Calculated properties

| Compound | Space group | Functional | Bulk modulus [GPa] | expt. |
|---|---|---|---|---|
| CsV$_3$O$_8$ | No. 11 | r2SCAN+rVV10 | 39 | - |
| pyrochlore Sm$_2$Sn$_2$O$_7$ | - | r2SCAN | 184 | bulk modulus 193.8 GPa (powder, ultrasonic resonance) |
| Sc$_3$RhSi$_3$ | No. 62 | PBEsol | 129 | - |
| Zr$_2$PTe | No. 160 | r2SCAN | 108 | - |